hybrid DFT (HSE06) gives TiNi5 (Cmmm) (+1.5% biaxial strain parallel to (001)) an atomic volume of 11.2 Å^3/atom.
In the lab, unstrained C13H10N4O5 (C2) shows a volume of 9.89 Å³/atom (120 K, diffraction). r2SCAN+D3(BJ) gives C13H10N4O5 (C2) (-3% biaxial strain parallel to (010)) an atomic volume of 9.2 Å^3/atom.
DFT (LDA) gives RhNiP (P4/nmm) an atomic volume of 11.5 Å^3/atom.
DFT (PBEsol) predicts that CdZnS2 (P-4m2) (+1.6% biaxial strain in the (110) plane) has an atomic volume of 22.1 Å^3/atom.
MACE-MPA-0 (machine-learned potential) gives ZrPtGe2 (P4/nmm) (at 2 GPa) an atomic volume of 17.4 Å^3/atom.
DFT (r2SCAN) predicts that Sc3CoIn (P63/mmc) (-2.4% [1-100] uniaxial strain) has an atomic volume of 20.8 Å^3/atom.
DFT (PBEsol) gives ordered NiGe0.5Si0.5 (Pmc21) an atomic volume of 12.5 Å^3/atom.
As measured, unstrained Ti2N (P42/mnm) has a volume of 12.37 Å³/atom (diffraction). GFN1-xTB (tight binding) gives epsilon-dititanium nitride (P42/mnm) (-1.2% biaxial strain parallel to (100)) an atomic volume of 12.4 Å^3/atom.
Experiment gives unstrained AgSbS2 (C2/c) a volume of 23.17 Å³/atom (diffraction). DFT (PBEsol) predicts that AgSbS2 (silver antimony sulfide) (Pnma) (-0.5% biaxial strain parallel to (010)) has an atomic volume of 22.5 Å^3/atom.
DFT (PBEsol) predicts that Rb3SbF6 (R3) has an atomic volume of 20.7 Å^3/atom.
Experimentally, CuGaSe2 (I-42d) has a volume of 21.76 Å³/atom (293 K, diffraction). PET-OMAD-S (machine-learned potential) gives chalcopyrite copper gallium selenide an atomic volume of 21.5 Å^3/atom.
DFT (PBEsol) gives RhCu6 (Fmmm) an atomic volume of 11.9 Å^3/atom.
DFT (r2SCAN) predicts that CdCuAs (I41md) has an atomic volume of 19.0 Å^3/atom.
DFT (PBEsol) gives AgInSn (F-43m) an atomic volume of 24.1 Å^3/atom.
DFT (r2SCAN) predicts that MgZr3C2 (P63/mmc) has an atomic volume of 17.2 Å^3/atom.
DFT (PBEsol) gives AlGa2N2P (Imm2) an atomic volume of 13.7 Å^3/atom.
HSE12s predicts that Au4Cu4Ge (I4/mmm) has an atomic volume of 15.3 Å^3/atom.
OFR2 gives Pb3Cd3S2Se4 (P-3m1) an atomic volume of 24.5 Å^3/atom.
DFT (r2SCAN) predicts that TaMoRuCo4Rh (Amm2) (+3% [100] uniaxial strain) has an atomic volume of 12.6 Å^3/atom.
r2SCAN+D3(BJ) gives ordered Ca0.5Ba0.5PTe1.5Se1.5 (P1) an atomic volume of 30.4 Å^3/atom.
DFT (PBEsol) predicts that CeCu3B2 (P6/mmm) has an atomic volume of 11.9 Å^3/atom.
PET-OMAD-S (machine-learned potential) gives Ta7Co (Pm-3) an atomic volume of 16.9 Å^3/atom.
r2SCAN+rVV10 predicts that CuAg3Mo2Te8 (F222) (+1% biaxial strain parallel to (010)) has an atomic volume of 31.3 Å^3/atom.
DFT (LDA) gives TlOI (Pmmn) an atomic volume of 24.9 Å^3/atom.
rev-vdW-DF2 gives SnAu2H8 (P-1) (+1.6% [100] uniaxial strain) an atomic volume of 11.5 Å^3/atom.
hybrid DFT (HSE06) predicts that Sr2LiAuO4 (P4/mmm) has an atomic volume of 13.9 Å^3/atom.
Measurements on Li3In2 (R-3m) find a volume of 19.18 Å³/atom (diffraction). PET-OMat-S (machine-learned potential) predicts that Li3In2 (R-3m) has an atomic volume of 19.0 Å^3/atom.
DFT (PBEsol) predicts that YPdMn (Pmma) (remark: not the ground state; doubtful) has an atomic volume of 18.5 Å^3/atom.
mBEEF gives Nb7Co (Pm-3) an atomic volume of 16.9 Å^3/atom.
In the lab, PbTe (Fm-3m) shows a volume of 33.36 Å³/atom (120 K, diffraction). PET-MAD-S 1.6 (machine-learned potential) gives PbTe (Cmcm) an atomic volume of 35.5 Å^3/atom.
DFT (PBEsol) gives Sr2MnZnO2SeS (P3m1) an atomic volume of 19.8 Å^3/atom.
HSE06+D3 predicts that LiO2Br (P42/ncm) (-1.2% biaxial strain parallel to (001)) has an atomic volume of 14.2 Å^3/atom.